1. BaTiAs2O8 (space group C2/m, #12): r²SCANh calculated band gap 4.05 eV
2. AcCl3 (space group P63/m): DFT-r2SCAN shear modulus G 16 GPa, Young's modulus 41 GPa
3. SnNi3Na3O8 (space group C2/m, #12): r²SCAN+U volume 11.1 A^3/atom
4. Al2GaBO6 (space group Pmn21, #31): DFT-r2SCAN compression modulus 178 GPa
5. Ta2CdO6 (space group Cmc21, #36): DFT-r2SCAN calculated band gap 4.47 eV
6. vacancy-ordered double perovskite Rb2PtBr6 (space group Fm-3m): DFT-PBE density 4.52 g/cm^3, E_compound − E_competing phases -100 meV per atom, cohesive energy 2.74 eV per atom
7. CoLa5Si4 (space group P-1, #2): DFT-r2SCAN formation enthalpy -0.63 eV per atom
8. CuRb2Sb (space group Cmcm, #63): r²SCAN+rVV10 volume 35.2 A^3/atom
9. Os3As2P4 (space group Pnnm, #58): DD-r²SCANH with spin-orbit coupling difference between the lowest direct and fundamental band gaps (E_dir − Eg) in DD-r2SCANH 0.00 eV
10. ReTiBa4O8 (space group Cmmm, #65): DFT-r2SCAN total magnetic moment per atom 0.00 μB per atom
11. Rb3LuP2O8 (space group P-3m1, #164): DD-r²SCANH with spin-orbit coupling calculated band gap 8.80 eV
12. ThMnNiSi2 (space group P42/mmc): DFT-r2SCAN maximum atomic magnetic moment μ_max 3.18 Bohr magnetons, saturation magnetic polarisation Js 0.47 T, absolute value of the spin polarization at EF 17 %, energy of the lowest non-ferromagnetic order relative to the ferromagnetic state 23 meV per magnetic atom
13. Cu3PS4 (space group P-43m, #215): r²SCANh calculated band gap 1.70 eV
14. CoAsP2 (space group Imm2): mBJ calculated Tran–Blaha modified Becke–Johnson (TB-mBJ) electronic band gap 0.00 eV
15. CsBO2 (space group Cmc21, #36): DFT-HSE06 HSE06 bulk modulus 34 GPa, shear modulus (HSE06) 13 GPa, Young's modulus calculated with HSE06 34 GPa
16. InSrTl3Te3 (space group Fmm2, #42): r²SCAN+rVV10 shear modulus G 14 GPa, Young's modulus 36 GPa
17. YLuBr6 (space group Amm2, #38): DFT-HSE06 calculated direct band gap 3.97 eV
18. BaLi2Cl4 (space group I-42m, #121): PET-MAD, harmonic (on a structure that the potential relaxed and DFT didn't) frequency of the softest zone-centre optic mode with a machine-learning interatomic potential (negative when imaginary) 90 1/cm, MLIP highest zone-center phonon frequency without the non-analytical correction 291 1/cm, lowest phonon frequency at cell-doubling wavevectors from a machine-learning potential (negative if imaginary) 42 1/cm, largest imaginary phonon frequency from a machine-learning potential (given as negative, 0 if none) 0 1/cm, highest phonon frequency from a machine-learned interatomic potential 350 1/cm, average phonon frequency from a machine-learning interatomic potential 162 1/cm
19. BaCuScS3 (space group Cmcm): DFT-HSE06 calculated band gap 1.76 eV [observed: band gap = 2.06 eV (powder, diffuse reflection spectroscopy)]
20. NbS (space group Pnma, #62): DFT-PBE shear modulus G 73 GPa, Young's modulus 187 GPa
21. Al2Ni2O5 (space group Pmma, #51): r²SCAN+U total magnetic moment per atom 0.00 μB per atom
22. VScF6 (space group Fm-3m, #225): DFT-r2SCAN maximum atomic magnetic moment μ_max 1.52 Bohr magnetons, saturation magnetic polarisation Js 0.00 T
23. Ni2CoTi (space group Cmcm, #63): DFT-r2SCAN formation enthalpy -0.35 eV per atom
24. KAlO2 (space group I-42d): DFT-r2SCAN density 2.84 g/cm^3, E_compound − E_competing phases -146 meV per atom, cohesive energy 5.34 eV per atom